First-principles data

Q: What does MGGAC give for monoclinic Pb$_2$S$_2$SeSn$_2$Te (Pm) (uniaxially strained by -1.2% along [100])?
A: The theoretical smallest direct gap is 1.113 eV.

Q: What does optB88-vdW give for rhombohedral Al$_3$As$_2$Ga$_2$P$_3$ (R3m) (-0.5% isotropic strain within the (0001) plane)?
A: The theoretical smallest direct gap is 1.470 eV.

Q: What does evGW@r2SCAN give for rhombohedral HMg$_2$N (R-3m)?
A: The theoretical smallest direct gap is 3.609 eV.

Task: estimate the hybrid DFT (HSE06) result for MgZn5Se2Te4 (P3m1).
Answer: theoretical smallest direct gap 1.730 eV

Task: estimate the HSE06+D3(BJ) result for monoclinic indium monoselenide (shear strain of +3.38% between the [010] and [100] directions).
Answer: theoretical smallest direct gap 1.712 eV, energy relative to the unstrained cell 2.350 meV/atom and shear stress 0.919 GPa
When unstrained InSe (rhombohedral, R3m) is measured, the smallest direct gap is 1.35 eV.

Q: What does hybrid DFT (HSE06) give for orthorhombic Mg$_3$STe$_2$ (Imm2)?
A: The theoretical smallest direct gap is 2.928 eV.

Task: estimate the hybrid DFT (HSE06) result for cubic Cl$_6$Rb$_2$Se (Fm-3m).
Answer: theoretical smallest direct gap 3.474 eV

Task: estimate the DSH result for SrAl2S4 (I422) (+1.6% biaxial strain in the (110) plane).
Answer: theoretical smallest direct gap 5.836 eV

Task: estimate the rev-vdW-DF2 result for monoclinic C$_3$Ca$_2$N$_6$Zn (C2/m) (external pressure of 16 GPa).
Answer: theoretical smallest direct gap 3.481 eV

Q: What does MGGAC give for trigonal Bi$_2$CaO$_6$ (P-31m) (ε$_{biax}$ = +1% in the (0001) plane, all other strains zero)?
A: The theoretical smallest direct gap is 2.269 eV.

Q: What does HISS give for Ca2CdZnTe2Se2 (Pmm2)?
A: The theoretical smallest direct gap is 2.260 eV.

Task: estimate the PBEsol+D3(BJ) result for Al4PAs3 (P-4m2) (+1% biaxial strain in the (001) plane).
Answer: theoretical smallest direct gap 1.190 eV

Task: estimate the hybrid DFT (HSE06) result for hexagonal C$_3$FLa$_2$LiO$_9$ (P-6m2).
Answer: theoretical smallest direct gap 5.886 eV

Q: What does DD-RSH-CAM+SOC give for rhombohedral Ga$_2$SSe (R3m)?
A: The theoretical smallest direct gap is 2.409 eV.

Task: estimate the DD-RSH-CAM result for double perovskite Ba$_2$O$_6$ScTa.
Answer: theoretical smallest direct gap 5.886 eV
Measurements on it find a band gap of 4.66 eV (powder, diffuse reflectance).

Q: What does DFT (PBEsol) give for triclinic S$_2$Se$_3$TeZn$_6$ (P1) (uniaxially strained by +1.5% along [001])?
A: The theoretical smallest direct gap is 1.258 eV.

Q: What does DFT (LDA) give for rhombohedral arsenic tritelluride (uniaxially strained by -1.5% along [0001]) (remark: doubtful: the gap is so narrow that the bands may be crossed or inverted)?
A: The theoretical smallest direct gap is 0.108 eV.
As measured, unstrained As2Te3 (C2/m) has a band gap of 1.0 eV (298 K).

Q: What does hybrid DFT (HSE06) give for hexagonal zinc telluride (P6$_4$22) (-2.4% [1-100] uniaxial strain, lateral dimensions fixed)?
A: The theoretical smallest direct gap is 1.553 eV.
Experiment gives unstrained ZnTe (F-43m) a band gap of 2.39 eV (2 K).

Q: What does DFT (LDA) give for rhombohedral PS$_3$Sn (R-3) (uniaxially strained by -3% along [11-20]) (remark: doubtful: the cells may differ in a second way, such as a distortion that only some of them made, so their differences needn't come from the stated change)?
A: The theoretical smallest direct gap is 1.523 eV.

Q: What does SCAN0 give for BiS2 (C2/c)?
A: The theoretical smallest direct gap is 1.833 eV.

Task: estimate the HISS result for ramsdellite TiO2 (Pnma) (at 10 GPa).
Answer: theoretical smallest direct gap 5.226 eV
Experimentally, TiO2 (anatase, I41/amd) at ambient pressure has a smallest direct gap of 3.5 eV.

Q: What does LDA+SOC give for tetragonal Cd$_3$Mg$_2$Te$_5$ (I-4m2)?
A: The theoretical smallest direct gap is 0.774 eV.
When Cd0.6Mg0.4Te (alloy, F-43m) is measured, the band gap is 2.35 eV (film, 5 K).

Task: estimate the hybrid DFT (HSE06) result for NaLiMgSe2 (P3m1).
Answer: theoretical smallest direct gap 3.127 eV

Task: estimate the hybrid DFT (HSE06) result for pyrite platinum diphosphide.
Answer: theoretical smallest direct gap 2.185 eV

Task: estimate the hybrid DFT (HSE06) result for GeSi3 (P-4m2) (+1.6% uniaxial strain along [100]).
Answer: theoretical smallest direct gap 1.016 eV

Task: estimate the hybrid DFT (HSE06) result for tetragonal HfSe$_8$Sn$_2$Zr (I-4m2) (cell parameters taken from HfZrSn$_2$S$_8$).
Answer: theoretical smallest direct gap 1.939 eV

Q: What does hybrid DFT (HSE06) give for trigonal Al$_2$PSb (P3m1) (external pressure of 4 GPa)?
A: The theoretical smallest direct gap is 1.062 eV.

Q: What does B1WC give for MoSTe (R3m) (-1% biaxial strain in the (0001) plane)?
A: The theoretical smallest direct gap is 2.270 eV.

Task: estimate the hybrid DFT (HSE06) result for rhombohedral AsBiO$_6$Sc$_2$ (R3m).
Answer: theoretical smallest direct gap 4.956 eV

Q: What does revPBE0 give for cubic IrLiNbTl (F-43m)?
A: The theoretical smallest direct gap is 2.231 eV.

Task: estimate the hybrid DFT (HSE06) result for orthorhombic MgO$_3$Zn$_2$ (Immm).
Answer: theoretical smallest direct gap 4.139 eV
Experiment gives MgO3Zn2 (alloy, P63mc) a band gap of 3.99 eV (film, optical transmission).

Q: What does DD-PBE0 give for orthorhombic AlGaSb$_2$ (Pmm2)?
A: The theoretical smallest direct gap is 0.873 eV.